{"formula": "AlIn₂GaAs₂P₂", "sg": "Cmm2", "xc": "PET-OMat-S+D3(BJ) (machine-learned potential)", "volume [Å³/atom]": 24.1}
{"formula": "Pt", "xc": "RPBE", "volume [Å³/atom]": 15.9, "experiment": "volume 15.08 Å³/atom (diffraction)"}
{"formula": "A15 Cr₃Si", "xc": "PBE", "volume [Å³/atom]": 11.5, "experiment": "volume 11.81 Å³/atom (diffraction)"}
{"formula": "YTaBr₂Cl₆", "sg": "P1", "xc": "PET-OMat-S+D3(BJ) (machine-learned potential)", "volume [Å³/atom]": 29.4}
{"formula": "CsLiCl₂", "sg": "P4/nmm", "xc": "r²SCAN", "volume [Å³/atom]": 28.4}
{"formula": "YInAl₂O₆", "sg": "R3", "xc": "SevenNet-l3i5+D3(BJ) (machine-learned potential)", "volume [Å³/atom]": 11.0}
{"formula": "tetragonal KHF₂", "xc": "PBEsol", "volume [Å³/atom]": 13.3, "experiment": "volume 13.68 Å³/atom (diffraction)"}
{"formula": "Ta₂W₂O₁₁", "sg": "R3̄m", "xc": "MACE-MPA-0+D3(BJ) (machine-learned potential)", "volume [Å³/atom]": 16.4}
{"formula": "In₅GaN₆", "sg": "P31m", "xc": "PET-MAD-S 1.6 (machine-learned potential)", "volume [Å³/atom]": 14.8}
{"formula": "Al", "xc": "PBEsol", "volume [Å³/atom]": 16.2, "experiment": "volume 16.41 Å³/atom (diffraction)"}
{"formula": "CdMgHg2STe3", "sg": "Pm", "xc": "r²SCAN+D4", "volume [Å³/atom]": 31.9}
{"formula": "TaCo2Ni", "sg": "R-3m", "xc": "SevenNet-0 (machine-learned potential)", "volume [Å³/atom]": 12.1}
{"formula": "Fe₃Ni₂", "sg": "C2/m", "xc": "PBE", "volume [Å³/atom]": 11.5}
{"formula": "CdZnSe₂", "sg": "P3m1", "xc": "Stillinger-Weber (force field)", "volume [Å³/atom]": 25.1}
{"formula": "Ni₂Si", "sg": "P6̄2m", "xc": "PBEsol", "volume [Å³/atom]": 10.7, "experiment": "Ni2Si (P63/mmc): volume 10.51 Å³/atom (diffraction)"}
{"formula": "half-Heusler HfNiSn", "sg": "F-43m", "xc": "MACE-MPA-0 (machine-learned potential)", "volume [Å³/atom]": 19.0, "experiment": "volume 18.76 Å³/atom (diffraction)"}
{"formula": "Ta₂PdSe₆", "sg": "C2/m", "xc": "PBE+D3(BJ)", "volume [Å³/atom]": 21.4}
{"formula": "Hf₄Zr₂CN₅", "sg": "Cm", "xc": "r²SCAN", "volume [Å³/atom]": 11.9}
{"formula": "vacancy-ordered double perovskite Cs₂SnI₆", "xc": "PBEsol", "volume [Å³/atom]": 42.9, "experiment": "volume 43.67 Å³/atom (293 K, diffraction)"}
{"formula": "RuCoGeSi", "sg": "P21", "xc": "PBEsol", "volume [Å³/atom]": 12.5}
{"formula": "BaSrSi₄", "sg": "I4̄m2", "xc": "PET-OMat-S (machine-learned potential)", "volume [Å³/atom]": 24.4}
{"formula": "Al₃GaPSb₃", "sg": "Amm2", "xc": "PET-OMAD-S (machine-learned potential)", "volume [Å³/atom]": 26.7}
{"formula": "Bi₄Sb₄S₆TeSe₅", "sg": "Pm", "xc": "r²SCAN+D3(BJ)", "volume [Å³/atom]": 27.0}
{"formula": "TaZrTe4", "sg": "P2/m", "xc": "PBE+D3(BJ)", "volume [Å³/atom]": 26.7}
{"formula": "B₂AsN", "sg": "P4̄m2", "xc": "PET-OMAD-S+D3(BJ) (machine-learned potential)", "volume [Å³/atom]": 9.3}
{"formula": "SnSi7", "sg": "Pm", "xc": "PBEsol", "volume [Å³/atom]": 21.6}
{"formula": "WMo₂", "sg": "Fmmm", "xc": "PBEsol", "volume [Å³/atom]": 15.5}
{"formula": "In₃AlN₄", "sg": "Cm", "xc": "GFN1-xTB (tight binding)", "volume [Å³/atom]": 16.0}
{"formula": "GeGa₂Te₄", "sg": "R3m", "xc": "rev-vdW-DF2", "volume [Å³/atom]": 27.1}
{"formula": "ZrSnGeSi₃N₈", "sg": "Pm", "xc": "MACE-MPA-0 (machine-learned potential)", "volume [Å³/atom]": 12.8}
{"formula": "ZrSn₂GeO₈", "sg": "I4̄", "xc": "MACE-MPA-0 (machine-learned potential)", "volume [Å³/atom]": 11.3}
{"formula": "HfCoNiSi₂", "sg": "I4̄m2", "xc": "SevenNet-l3i5 (machine-learned potential)", "volume [Å³/atom]": 13.5}